Simulation summary

We ran PBEsol+U on calcite-type manganous carbonate (↑↓↑↓ spin stacking of (10-10) planes) (remark: doubtful: it includes the strain energy of another functional's geometry) and found that its total energy relative to the ferromagnetically initialized calculation is -15.85 meV per Mn atom.
When Cu$_2$Pb$_3$CdO$_6$ [P4mm, tetragonal] is calculated with rev-vdW-DF2, the mass per unit volume is 8.389 g/cm^3, the average nearest-neighbor distance is 2.149 Å, the a is 3.942 Å, the c is 12.19 Å and the mean bond length between the Pb site and its 4 nearest neighbours is 2.347 Å.
When Zn$_2$CdS$_3$ [P3m1, trigonal] (-2.4% strain applied along the [1$\bar{1}$00] axis) is calculated with revPBE+D3(BJ), the average electron effective mass is 0.17 mₑ.
We ran DFT (PBE) on NaHSeO$_4$ [P2$_1$/c, monoclinic] (+2.4% strain applied along the [001] axis) and found that its volume per atom is 14 Å³/atom. In the lab, unstrained NaHSeO4 (P21/c) shows a volume of 13.01 Å³/atom (diffraction).
We ran PW91 on beta-quartz SiO$_2$ (biaxially strained by -1.5% in the (10$\bar{1}$0) plane) and found that its calculated band gap is 5.9 eV. In the lab, unstrained SiO2 (quartz, P3121) shows a band gap of 9.0 eV (approximate).
When NaMnF3 [Pm-3m] is calculated with LDA+U, the highest spin magnetic moment among all atomic sites is 4.597 Bohr magnetons.
We ran DFT (PBEsol) on Al$_2$BaB$_2$O$_7$ [R32, rhombohedral] (biaxially strained by -1.5% in the (0001) plane) and found that its a is 4.941 Å, its c is 24.95 Å, its mass per unit volume is 3.068 g/cm^3, its average nearest-neighbor distance is 1.560 Å, its minimum distance from O to its nearest neighbors is 1.372 Å and its maximum distance from O to its first-shell neighbors is 1.685 Å. Experiment gives unstrained Al2BaB2O7 (R32) a = 5.001, c = 24.378 Å.
When NaCl-type NaH (-1.2% strain applied along the [001] axis) is calculated with PBE+D3(BJ), the E$_{strained}$ − E$_{unstrained}$ is 0.322 meV atom⁻¹ and the uniaxial tensile stress (negative in compression) is -0.621 GPa.
When V$_3$IrO$_8$ [C2/m, monoclinic] is calculated with vdW-DF-C09, the density of states within about 0.4 eV of the Fermi energy is 0.482 states/eV per atom, the DOS spin polarization near E$_F$ is 56.61 % and the highest spin magnetic moment among all atomic sites is 0.701 Bohr magnetons.
When BeIBr [Ima2] (-3.6% biaxial strain in the (001) plane) is calculated with optB86b-vdW, the calculated min. direct gap is 4.360 eV.
We ran DFT (PBE) on Mo$_2$TiWSe$_8$ [Pm, monoclinic] (remark: doubtful: it includes the strain energy of another functional's geometry) and found that its formation energy is -0.6 eV per atom.
We ran HSEsol on Ti3SnO8 [C2/m] and found that its calculated band gap is 3.2 eV.
When SnGe2Se3 [P-3m1] (+0.5% biaxial strain in the (0001) plane) is calculated with DFT (r2SCAN), the calculated band gap is 0.0 eV.
We ran MACE-MPA-0 (machine-learned potential) on Sn$_2$ZnCdSb$_4$ [Ama2, orthorhombic] and found that its G$_{VRH}$ is 10.23 GPa, its Young's modulus (Voigt–Reuss–Hill average) is 28.22 GPa, its frequency of the highest optical mode at Γ in the computed cell is 190.3 cm⁻¹, its energy relative to the ordered I$\bar{4}$ structure is 20.51 meV atom⁻¹, its Poisson's ratio from the Hill-averaged bulk and shear moduli is 0.379 and its polycrystalline P-wave velocity is 3.095 km/s.
We ran r2SCAN+rVV10 on ordered Sn$_{0.5}$Ge$_{0.5}$S$_2$ [P$\bar{3}$m1, trigonal] (fixed SnGeSe$_4$ cell) and found that its average nearest-neighbor distance is 2.551 Å and its mean bond length between the S site and its 3 nearest neighbours is 2.551 Å.
When RuScLa$_2$O$_6$ [Fm$\bar{3}$m, cubic] is calculated with DFT (PBE), the density of states within about 0.2 eV of the Fermi energy is 0.323 states/eV per atom, the DOS spin polarization near E$_F$ is -74.27 % and the highest spin magnetic moment among all atomic sites is 0.798 Bohr magnetons.
We ran PET-OMat-S (machine-learned potential) on Nb$_2$TaN$_3$ [P$\bar{6}$m2, hexagonal] (biaxially strained by -1.5% in the (0001) plane) and found that its E$_{strained}$ − E$_{unstrained}$ is 11.99 meV atom⁻¹ and its mean in-plane stress σ$_∥$ (positive = tensile) is -11.82 GPa.
We ran DFT (PBE) on ordered In$_{1.5}$Ga$_{0.5}$Se$_3$ [R3, rhombohedral] (remark: doubtful) and found that its density of states within about 0.2 eV of the Fermi energy is 0.033 states/eV per atom.
When galena (PbS) [Fm-3m] (+3% uniaxial strain along [110], other dimensions held) is calculated with DFT (PBEsol), the E$_{strained}$ − E$_{unstrained}$ is 6.658 meV atom⁻¹ and the uniaxial tensile stress (negative in compression) is 2.791 GPa.
We ran DFT (PBE) on NbLi$_2$PO$_6$ [R3, rhombohedral] and found that its average electron effective mass is 1.63 mₑ.
When ordered Sn$_{0.2}$Ge$_{0.1}$Si$_{0.7}$ [R3m, rhombohedral] (biaxially strained by +1.5% in the (0001) plane) is calculated with PET-OMAD-S (machine-learned potential), the E$_{strained}$ − E$_{unstrained}$ is 4.691 meV atom⁻¹ and the mean in-plane stress σ$_∥$ (positive = tensile) is 2.135 GPa.
When SnMgGe$_2$N$_4$ [Cm, monoclinic] is calculated with DFT (PBE), the calculated min. direct gap is 1.488 eV.
We ran WC on HfTiN2 [Pmmn] (-0.75% biaxial strain in the (001) plane) and found that its density of states within about 0.2 eV of the Fermi energy is 0.364 states/eV per atom.
When Hf$_2$SrBaO$_6$ [P4/mmm, tetragonal] (biaxially strained by +1% in the (001) plane) is calculated with DFT (PBEsol), the average electron effective mass is 0.49 mₑ.